DFT results

According to PET-OMat-S+D3(BJ) (machine-learned potential), B4 zinc oxide (-1.5% uniaxial strain along [11-20]) (remark: without LO-TO splitting) has a top zone-centre optical mode of 533 cm-1. Experimentally, ZnO (P63mc) has a highest zone-centre phonon of 552 cm⁻¹ (the silent B1 mode, at 10 K, by inelastic neutron scattering, on a single crystal).
At the PET-OMAD-S (machine-learned potential) level, HfWC (P3m1) (remark: without LO-TO splitting) shows a top zone-centre optical mode of 636 cm-1.